crystal	symmetry	system	functional	result	measured
LaNi4Sn2	I4/mcm	119Sn Mössbauer spectrum	DFT (r2SCAN)	Sn Mössbauer isomer shift with respect to CaSnO3 or SnO2 1.48 mm/s; ΔE_Q(Sn) -0.70 mm/s; tin electric field gradient (V_zz) 8.42 ×10²¹ V/m²; Sn quadrupolar asymmetry parameter η_Q 0.20	-
rhombohedral Y8Ge3AsTe4	R-3m	-	r2SCAN+rVV10	unscreened Drude plasma frequency ħω_p 2.72 eV; lowest principal unscreened plasma frequency 2.53 eV; lowest plasmon energy 0.72 eV; width of the transparency window above the plasmon 0.06 eV; solar-weighted absorptance of an optically thick sample 64 %; luminous transmittance of a 10 nm thick film 40 %	-
orthorhombic CuO2F	C2221	-	r2SCAN+rVV10	DOS at E_F 0.12 per eV per atom	-
Co8Si	I4/mmm	-	DFT (r2SCAN)	average partial charge on cobalt by Bader partitioning 0.00 e; average partial charge on silicon by Bader partitioning 0.03 e	-
triclinic C13H15IO4	P1	-	hybrid DFT (HSE06)	calculated VBM–CBM gap 4.77 eV	-
rhombohedral ZrLi8O6	R-3	-	DFT (r2SCAN)	size of the O NMR quadrupolar coupling C_Q 0.783 MHz; highest ν_NQR(O) 0.220 MHz	-
monoclinic MnHgNaCl6	C2/c	-	r2SCAN+U+rVV10	net magnetization 0.00 μB per atom	-
Ba2Au4In2Ga	I4/mmm	-	DFT (r2SCAN)	imaginary part of the dielectric constant due to interband transitions at 0.5 eV 42; imaginary part of the dielectric constant due to interband transitions at 0.75 eV 50; imaginary part of the dielectric constant due to interband transitions at 1 eV 34; imaginary part of the dielectric constant due to interband transitions at 1.25 eV 23; imaginary part of the dielectric constant due to interband transitions at 1.5 eV 15; imaginary part of the dielectric constant due to interband transitions at 2 eV 10	-
tetragonal Pt6NbTi	P4/mmm	-	DFT (r2SCAN)	Ti-site μ_spin magnitude (incl. SOC) 0.35 μ_B; Nb-site μ_spin magnitude (incl. SOC) 0.28 μ_B	-
Y5RuPd2	Pbam	-	DFT (r2SCAN)	shortest Y–Ru distance 2.68 Å; shortest Y–Pd distance 2.95 Å	-
Ca3ZnGa2	Cmmm	-	DFT (r2SCAN)	unscreened Drude plasma frequency ħω_p 6.10 eV; lowest principal unscreened plasma frequency 5.97 eV; lowest plasmon energy 11.48 eV; −ε′/ε″ (633 nm) 0.76; solar-weighted absorptance of an optically thick sample 32 %; luminous transmittance of a 10 nm thick film 37 %	-
ZrNi4Pt	F-43m	-	DFT (r2SCAN)	electronic density of states N(E_F) with SO coupling 0.69 per eV per atom; E_coh with spin-orbit coupling 5.33 eV per atom	-
monoclinic W4Gd2O15	P21/c	-	DFT (r2SCAN)	electron effective mass m_n* (density of states) 5.5 m_0; effective density of states for electrons at T = 300 K 3.2e+20 cm^-3; energy separation to the next conduction band of the same spin 0.00 eV; effective mass (holes) 12 m_0; valence-band density-of-states effective mass 12 m_0; effective density of states in the valence band at 300 K 1e+21 cm^-3	-
monoclinic C4H6N3NaO6	P21/c	-	r2SCAN+rVV10 shifted to the HSE06 gap	photon energy at which the direct absorption coefficient reaches 1 μm⁻¹ 5.28 eV; calculated optical absorption onset relative to E_g 0.12 eV; photon energy at which the direct absorption coefficient reaches 10 μm⁻¹ 5.57 eV; α at 589 nm (direct transitions only) 0.00 per μm; ideal solar cell efficiency for a 0.5 μm thick absorber with direct absorption only 0.0 %	-
tetragonal Co4Ta4Si7	I4/mmm	-	DFT (r2SCAN)	worst-axis resistivity scaling figure of merit ρ_0 × λ 25.6 ×10⁻¹⁶ Ω m²	-
Y2TaIr4Ga3	P-4m2	-	DFT (r2SCAN)	number of 4d electrons per yttrium atom in filled states 1.9; mean energy of the filled yttrium 4d states measured from the Fermi level -2.79 eV; number of 5d electrons per tantalum atom in filled states 3.8; mean energy of the filled tantalum 5d states measured from the Fermi level -3.08 eV; number of 5d electrons per iridium atom in filled states 8.0; mean energy of the filled iridium 5d states measured from the Fermi level -2.95 eV	-
hexagonal ZnMn3C2	P63/mmc	-	DFT (r2SCAN)	spectral reflectance R(λ) at 450 nm 44 %; spectral reflectance R(λ) at 550 nm 52 %; spectral reflectance R(λ) at 633 nm 57 %; spectral reflectance R(λ) at 650 nm 58 %	-
monoclinic MgLiKCl4	P21/m	-	r2SCAN+rVV10	shortest Mg–Cl distance 2.33 Å; shortest Li–Cl distance 2.34 Å; shortest K–Cl distance 3.07 Å	-
monoclinic Pb2LiBrCl4	C2/m	-	r2SCAN+rVV10	formation enthalpy -1.52 eV per atom	-
trigonal MnCaTe2	P-3m1	-	r2SCAN+rVV10 shifted to the HSE06 gap	calculated optical absorption onset relative to E_g 0.48 eV; photon energy at which the direct absorption coefficient reaches 10 μm⁻¹ 2.59 eV; α at 589 nm (direct transitions only) 0.034 per μm; ideal solar cell efficiency for a 0.5 μm thick absorber with direct absorption only 13.5 %	-
Sc6AuGa5	Cmmm	-	DFT (r2SCAN)	volume per atom 18.9 Å³ per atom	-
monoclinic Pd2RaS4	P21/m	-	hybrid DFT (HSE06)	calculated VBM–CBM gap 1.82 eV	-
monoclinic WGd2O6	-	-	r2SCAN shifted to the HSE06 gap	refractive index n along [010] at λ = 589 nm 2.10; index of refraction at 589 nm almost perpendicular to the ab-plane 2.14; index of refraction at 589 nm along a principal axis tilted 7° from a 2.19	-
YIr4Ga6	P-6m2	-	DFT (r2SCAN)	imaginary part of the dielectric constant due to interband transitions at 3 eV 12; imaginary part of the dielectric constant due to interband transitions at 5 eV 8.9	-
trigonal Co8HfMg3	P3m1	-	DFT (r2SCAN)	volume per atom 13.3 Å³ per atom	-
triclinic TlGeBrF6	P1	-	r2SCAN shifted to the HSE06 gap	calculated optical absorption onset relative to E_g 0.23 eV; photon energy at which the direct absorption coefficient reaches 10 μm⁻¹ 3.32 eV; α at 589 nm (direct transitions only) 0.00 per μm; ideal solar cell efficiency for a 0.5 μm thick absorber with direct absorption only 13.2 %	-
orthorhombic ordered V5Ge1.5Si1.5	Fmm2	-	DFT (r2SCAN)	volume per atom 13.4 Å³ per atom	-
hashemite (CrBaO4)	-	-	DFT (r2SCAN)	volume per atom 15.4 Å³ per atom	volume 15.38 Å³/atom (diffraction)
tetragonal NbTa9SeS3	P4mm	-	r2SCAN+rVV10	unscreened Drude plasma frequency ħω_p 3.23 eV; lowest principal unscreened plasma frequency 1.99 eV; lowest plasmon energy 22.17 eV; −ε′/ε″ (633 nm) 0.03; solar-weighted absorptance of an optically thick sample 43 %; luminous transmittance of a 10 nm thick film 25 %	-
rhombohedral Pt2PdSc4	R-3m	-	DFT (r2SCAN)	plasma frequency ω_p 3.38 eV; rms band velocity at the Fermi level 4.15 ×10⁵ m/s; ρ_0 × λ 18.6 ×10⁻¹⁶ Ω m²; smallest intraband plasma frequency 3.23 eV; max. plasma freq. 3.46 eV; electrical resistivity times electron mean free path (ρ·λ) for transport along the best axis 17.8 ×10⁻¹⁶ Ω m²	-
hexagonal CoZrP	P63/mmc	-	DFT (r2SCAN)	unscreened Drude plasma frequency ħω_p 4.26 eV; lowest principal unscreened plasma frequency 3.64 eV; lowest plasmon energy 19.74 eV; solar-weighted absorptance of an optically thick sample 49 %; luminous transmittance of a 10 nm thick film 36 %; width of the photon-energy range with hyperbolic dispersion 0.00 eV	-
monoclinic ZnSr4N	C2/m	-	r2SCAN+rVV10	average partial charge on strontium by Bader partitioning 0.90 e; average partial charge on zinc by Bader partitioning -1.55 e; average partial charge on nitrogen by Bader partitioning -2.07 e	-